| Compound | Symmetry | Method | Atomic volume [A^3/atom] | measured |
|---|---|---|---|---|
| Li2CdGeS4 | Pmn21, no. 31 | r2SCANh | 21 | volume 21.10 Å³/atom (296 K, diffraction) |
| zircon-type NdVO4 | - | RPBE | 15 | volume 14.39 Å³/atom (diffraction) |
| T′-Nd2CuO4 | - | SCAN | 14 | volume 13.45 Å³/atom (20 K, diffraction) |
| alpha-Nb2C | Pnma, no. 62 | MS2 | 14 | - |
| sillenite Bi12SiO20 | - | revPBE | 17 | volume 15.63 Å³/atom (diffraction) |
| SrMg3SiN4 | I41/a, no. 88 | PBE0 | 12 | volume 12.40 Å³/atom (293 K, diffraction) |
| RbC8 | Fddd | vdW-DF-cx | 13 | - |
| rutile CrO2 | P42/mnm | vdW-DF-cx | 9 | volume 9.50 Å³/atom (diffraction) |